Simulation summary

RuBiO₃ [P4mm, tetragonal] was studied in rev-vdW-DF2, where its cell volume per atom equals 12.8 A^3/atom. Zr₃TiO₈ [I4/mmm, tetragonal] was studied in r²SCAN+rVV10, where its cell volume per atom equals 10.5 A^3/atom. Within DFT (PBEsol), MoTa₂HfC₄ [R3m, rhombohedral] is found to have a cell volume per atom of 11.0 A^3/atom. Within revTPSS, TiRh [P4/mmm] (-2% biaxial strain in the (110) plane) is found to have a cell volume per atom of 14.3 A^3/atom. Experimentally, unstrained TiRh (P4/mmm) has a volume of 14.95 Å³/atom (diffraction). ZnMgSSe [P3m1, trigonal] (uniaxial [0001] strain of -0.8%) was studied in PET-OMAD-S (machine-learned potential), where its cell volume per atom equals 22.4 A^3/atom. columbite-type calcium metaniobate (ε_biax = +1.5% in the (001) plane) was studied in PET-MAD-S 1.6+D3(BJ) (machine-learned potential), where its cell volume per atom equals 12.6 A^3/atom. As measured, unstrained CaNb2O6 (Pbcn) has a volume of 12.41 Å³/atom (diffraction). Mo₃NbS₄Se₄ [P3m1, trigonal] was studied in GFN1-xTB (tight binding) (remark: doubtful: it relaxed to a cell whose proportions differ from the given one's by over 8%), where its cell volume per atom equals 18.2 A^3/atom. wurtzite gallium(III) arsenide [P6₃mc, hexagonal] (uniaxial [0001] strain of +3.6%) was studied in GFN1-xTB (tight binding), where its cell volume per atom equals 24.6 A^3/atom. In experiments on unstrained GaAs (F-43m), the volume is 22.59 Å³/atom (diffraction). Within r2SCAN meta-GGA, TiZr4N5 [Immm] is found to have a cell volume per atom of 11.6 A^3/atom. Within MACE-MPA-0 (machine-learned potential), skutterudite-type NiSb₃ (ε_biax = -1% in the (110) plane) is found to have a cell volume per atom of 24.5 A^3/atom. Within DFT (PBEsol), Nb₂ZrHfO₈ [Pm, monoclinic] (uniaxial [001] strain of +1.5%) is found to have a cell volume per atom of 11.0 A^3/atom. In₃PSb₂ [Imm2, orthorhombic] (uniaxial [100] strain of +0.75%) was studied in revPBE+D3, where its cell volume per atom equals 32.5 A^3/atom. Within PBE+D3(BJ), PtS₂ (platinum(IV) sulfide) [P3̄m1, trigonal] is found to have a cell volume per atom of 17.3 A^3/atom. In the lab, it shows a volume of 18.26 Å³/atom (diffraction). ZnCdO₂ [P3m1, trigonal] (ε_biax = -0.5% in the (0001) plane) was studied in SCAN, where its cell volume per atom equals 13.9 A^3/atom. Within PET-OMAD-S (machine-learned potential), NbAlAs2 [P3m1] (at 12 GPa) is found to have a cell volume per atom of 17.9 A^3/atom. BaSrTi₂O₆ (BST50) [P4/mmm, tetragonal] (ε_biax = -0.75% in the (001) plane) was studied in rigid-ion Morse (force field), where its cell volume per atom equals 12.4 A^3/atom. Within PBE+U, Cr₈FeMg₃O₁₆ [Cm, monoclinic] is found to have a cell volume per atom of 10.9 A^3/atom. MoWO₆ [P4cc, tetragonal] (ε_biax = -2.4% in the (001) plane) was studied in MACE-MPA-0 (machine-learned potential), where its cell volume per atom equals 14.0 A^3/atom. Within PET-OMAD-S (machine-learned potential), Al₅P₃AsSb [R3m, rhombohedral] is found to have a cell volume per atom of 22.4 A^3/atom. AgRu₂Ti [Fm3̄m, cubic] was studied in DFT (PBEsol), where its cell volume per atom equals 14.7 A^3/atom. Within DFT-LDA, MoRuN₂ [R3̄m, rhombohedral] (P = 2 GPa) is found to have a cell volume per atom of 9.5 A^3/atom. Ga₂InYO₆ [P3̄m1, trigonal] (ε_biax = +1.5% in the (0001) plane) was studied in PET-OMAD-S (machine-learned potential), where its cell volume per atom equals 12.1 A^3/atom. IrWO₄ [P4̄2₁m, tetragonal] was studied in DFT (PBEsol), where its cell volume per atom equals 11.0 A^3/atom. Within PET-OMAD-S (machine-learned potential), MoRu3 [P3m1] (+2% uniaxial strain along [0001]) is found to have a cell volume per atom of 14.0 A^3/atom. Within PBE+U, Fe₂MgRb₃F₉ [P6₃/mmc, hexagonal] is found to have a cell volume per atom of 15.3 A^3/atom. WTi [Pm3̄m, cubic] (uniaxial [111] strain of +2.4%) was studied in DFT (PBEsol), where its cell volume per atom equals 15.7 A^3/atom. MoLaKO₄ [I4mm, tetragonal] was studied in MACE-MPA-0 (machine-learned potential), where its cell volume per atom equals 14.8 A^3/atom. Within DFT (PBEsol), L10 PtCo is found to have a cell volume per atom of 13.0 A^3/atom. Experiment gives it a volume of 13.34 Å³/atom (diffraction). HgPbSe₂ [R3̄m, rhombohedral] (P = 1 GPa) was studied in r2SCAN meta-GGA, where its cell volume per atom equals 26.0 A^3/atom. Zr₅C₂N₃ [R3̄m, rhombohedral] (ε_biax = -1.2% in the (0001) plane) was studied in SevenNet-l3i5 (machine-learned potential), where its cell volume per atom equals 12.5 A^3/atom. HgCdTe₂ [P3m1, trigonal] was studied in TPSS, where its cell volume per atom equals 36.4 A^3/atom. AlGaO₃ [R32, rhombohedral] was studied in DFT-LDA, where its cell volume per atom equals 8.9 A^3/atom.